{"formula": "Al₅Co", "sg": "P3̄m1, trigonal", "case": "(101̄0)-oriented surface, 9.7 Å thick", "xc": "EAM (force field)", "E_surf [J m⁻²]": 1.09}
{"formula": "AuK₅I₄", "sg": "I4/mmm, tetragonal", "case": "(1 1 0)-oriented surface, 13.9 Å thick", "xc": "PBEsol", "IP [eV]": 5.38}
{"formula": "Nb3Mo3CoAl", "sg": "R3", "case": "Au substituting for Co, 1 in 4", "xc": "r2SCAN", "DOS within ~0.4 eV of EF [states/eV per atom]": 0.865, "spin polarization around the Fermi energy [%]": 4.41, "net spin magnetisation per cell [μB]": 7.754, "maximum site-projected spin moment [μB]": 1.738}
{"formula": "IrIn3", "sg": "Pnma", "case": "(110) surface, 8.3 Å film", "xc": "vdW-DF-C09", "DOS within ~0.2 eV of EF [states/eV per atom]": 0.423}
{"formula": "KHI₂", "sg": "I4/mcm, tetragonal", "case": "(1 0 0)-oriented surface, 7.9 Å thick", "xc": "vdW-DF3-opt1", "E_surf [J m⁻²]": 0.18}
{"formula": "Mg2PbF6", "sg": "P-31m", "xc": "HSE06", "computed lowest direct bandgap [eV]": 6.804}
{"formula": "GaBSb₂", "sg": "R3m, rhombohedral", "xc": "TPSS", "DOS within ~0.4 eV of EF [states/eV per atom]": 0.102}
{"formula": "Zr5C4", "sg": "R-3m", "case": "(10-11) surface, 8.6 Å film", "xc": "PBEsol", "DOS within ~0.2 eV of EF [states/eV per atom]": 0.739}
{"formula": "In₄PAsBiSb", "sg": "Pm, monoclinic", "xc": "PET-OMAD-S (machine-learned potential)", "cell volume per atom [Å^3/atom]": 31.2}
{"formula": "cubic zirconium(IV) nitride", "xc": "PBEsol", "compression modulus [GPa]": 246, "experiment": "bulk modulus 213 GPa (equation of state)"}
{"formula": "Al₃Zn", "case": "slab model of the (110) surface, around 8 Å thick, {100} surface in the parent cubic setting, substitutional Cd on the outermost Al sites", "xc": "rev-vdW-DF2", "work function [eV]": 4.34}
{"formula": "Pd2Si", "sg": "P31m", "case": "Ni substituting for Pd (4-fold site), 1 in 18", "xc": "PBEsol", "energy of substitution [eV]": 0.27}